{"formula": "rutile FeF2", "sg": "P42/mnm", "case": "(001) biaxial strain, ε∥ = +2%, ε⊥ = 0", "xc": "r²SCAN", "largest single-site spin moment (m_max) [Bohr magnetons]": 3.691, "energy difference ΔE with respect to the unstrained lattice [meV/atom]": 5.396, "average in-plane normal stress (+ tensile, − compressive) [GPa]": 4.226, "experiment": "unstrained FeF2 (rutile, P42/mnm): ordered moment = 4.05 μB (powder, for Fe, neutron diffraction)"}